Task: estimate the r2SCAN+D3(BJ)-ATM result for O(N) (next to 2 Hf and 4 Zr) in triclinic Zr₂Hf₂N₃ (No. 2) (1 of 12 replaced).
Answer: substitution energy E_sub -1.31 eV

Task: estimate the r2SCAN result for a neutral Cu-on-Te antisite (next to 1 Cu, 1 Hg and 2 In) in CuHgInTe3 (Cm) (36-atom cell, from the pure elements) (remark: doubtful).
Answer: E_f 2.72 eV

Task: estimate the MS-B86bl result for Cl substituting for S in UPS (P4/nmm) (1 in 8).
Answer: electronic DOS in a window of about ±0.4 eV centered on the Fermi energy 1.483 states/eV per atom, spin polarisation in the vicinity of the Fermi level 72.56 %, total magnetization of the cell 17.8 Bohr magnetons and highest spin moment of any atom 2.115 Bohr magnetons

Q: What does r2SCAN give for monoclinic Cd₂Mg₂S₂TeSe (No. 6)?
A: The bulk modulus B_0 is 52 GPa.

Q: What does RS-DDH give for Na(Al) in chalcopyrite AlAgS₂ (dopant: Na, 10%) (remark: doubtful: the k-mesh, or the interpolation on it, may be too coarse)?
A: The computed max. energy gap near E_F is 2.769 eV and the computed occupied-unoccupied gap is 0.325 eV.
In the lab, undoped AlAgS2 (I-42d) shows a band gap of 3.13 eV (single crystal, room-temperature gap).

Task: estimate the r2SCAN+rVV10 result for As(Se) (site 1 of 5) in trigonal W₃TaSe₅Te₃ (No. 156) (1 of 15 replaced).
Answer: substitution energy E_sub 1.43 eV

Q: What does r2SCAN+D3(BJ) give for an isolated sheet of trigonal AgScP₂Se₆ (No. 163) (2-layer slab)?
A: The ionization potential is 5.91 eV.

Task: estimate the BEEF-vdW result for the hexagonal Ni₃Ti₃Ge₂Si (10-10) surface (No. 189) (film thickness 10.7 Å).
Answer: vacuum work function 3.92 eV

Q: What does PBEsol give for tetragonal Al₄NiSc₂Si₂ (No. 139) (remark: without LO-TO splitting)?
A: The highest phonon wavenumber at q = 0 (without LO–TO splitting) is 403 cm-1.

Q: What does HSE06 give for La(Zr) in AlB2-type ZrB₂ (1 of 8 replaced)?
A: The electronic DOS in a window of about ±0.4 eV centered on the Fermi energy is 0.101 states/eV per atom.

Q: What does PET-OMAD-S (machine-learned potential) give for the rhombohedral Al₂Cu₃Pt₂ (11-20) surface (No. 160) (film thickness 5.5 Å)?
A: The specific surface energy is 1.69 J/m².

Q: What does LDA give for a sheet of BiInSb2Se6 (Cm) (1 layer) (remark: doubtful: it includes the strain energy of another functional's geometry)?
A: The formation energy is -0.27 eV/atom.

Task: estimate the HSE06 result for the orthorhombic Au₅Pd₆Fe (010) surface (No. 65) (film thickness 17.9 Å).
Answer: electronic DOS in a window of about ±0.2 eV centered on the Fermi energy 0.332 states/eV per atom, spin polarisation in the vicinity of the Fermi level -18.47 % and highest spin moment of any atom 3.890 Bohr magnetons

Task: estimate the r2SCAN result for the rhombohedral Ga₃Ag₃Mg (11-20) surface (No. 166) (film thickness 8.3 Å).
Answer: vacuum work function 4.13 eV

Q: What does MS2 give for the (111) surface of Te (Pm-3m) (9.1 Å film)?
A: The computed energy gap is 0.00 eV.
As measured, bulk Te (P3121) has a band gap of 0.34 eV (bulk).

Task: estimate the r2SCAN+rVV10 result for Li(Te) in trigonal InSiTe₃ (No. 162) (1 of 18 replaced).
Answer: cell length a 7.055 angstrom, unit cell dimension c 7.081 angstrom, average distance from the dopant site to its nearest neighbor 2.968 angstrom and ΔV/V (per-atom volumes) -2.598 %

Q: What does r2SCAN give for neutral Ni(Se) (site 3 of 3) in a sheet of Ni₂Se₃S (36-atom host supercell)?
A: The thickness d from the bottommost to the topmost atom is 2.990 angstrom, the average outward breathing displacement of the defect's nearest neighbours is 0.351 angstrom and the largest displacement of a host atom is 0.353 angstrom.

Q: What does HSE06 give for N substituting for O (site 3 of 9) in La3YSc2O9 (Cm) (1 in 27) (remark: doubtful)?
A: The computed max. energy gap near E_F is 2.489 eV.

Q: What does PBEsol give for tetragonal NiMoNb₄ (No. 123)?
A: The computed energy gap is 0.00 eV.

Q: What does r2SCAN give for tetragonal In₇MgSr₂ (No. 115)?
A: The electronic DOS in a window of about ±0.4 eV centered on the Fermi energy is 0.266 states/eV per atom.

Q: What does HSE06 give for Ag(Mg) (site 1 of 2) in β-MoMgO₄ (No. 12) (1 of 4 replaced) (remark: doubtful: it includes the strain energy of another functional's geometry)?
A: The substitution energy E_sub is 6.89 eV.

Q: What does vdW-DF2 give for La5Sn2Ge (Pbam)?
A: The computed energy gap is 0.00 eV.

Task: estimate the LDA result for Pd(Ca) (10-fold site) in orthorhombic Ca₃SiO (No. 74) (1 of 18 replaced) (remark: doubtful: it includes the strain energy of another functional's geometry).
Answer: substitution energy E_sub 2.18 eV

Q: What does HISS give for the trigonal Al₄GaFe₇ (10-10) surface (No. 164) (film thickness 3.5 Å)?
A: The electronic DOS in a window of about ±0.2 eV centered on the Fermi energy is 0.276 states/eV per atom, the spin polarisation in the vicinity of the Fermi level is -6.44 % and the highest spin moment of any atom is 3.156 Bohr magnetons.

Q: What does r2SCAN give for the hexagonal AlTi₃ (10-11) surface (No. 194) (film thickness 6.7 Å)?
A: The specific surface energy is 2.24 J/m².

Task: estimate the PBEsol result for the tetragonal Pd₂Te (001) surface (No. 139) (film thickness 4.1 Å).
Answer: specific surface energy 1.44 J/m²

Q: What does r2SCAN+SOC give for the tetragonal Pd₄Te (001) surface (No. 114) (film thickness 11.5 Å) (remark: doubtful: it includes the strain energy of another functional's geometry)?
A: The specific surface energy is 1.13 J/m².

Q: What does HSE06 give for monoclinic SnCaSr₂Te₄ (No. 10)?
A: The V/N is 35.2 Å³/atom.

Task: estimate the HSE06 result for the monoclinic AlSc₂Y₂N₅ (100) surface (No. 12) (film thickness 4.7 Å).
Answer: computed energy gap 0.00 eV

Q: What does SOGGA give for the (110) surface of CsClF (I4/mmm) (12.0 Å film)?
A: The electron affinity χ is 2.64 eV.

Q: What does r2SCAN give for neutral Pᵢ in tetragonal Ni₂YGeP (No. 107) (25-atom host supercell)?
A: The largest displacement of a host atom is 1.010 angstrom.

Task: estimate the r2SCAN result for the tetragonal La₄Ba₂As₃N₂ (101) surface (No. 139) (film thickness 9.5 Å).
Answer: vacuum work function 2.23 eV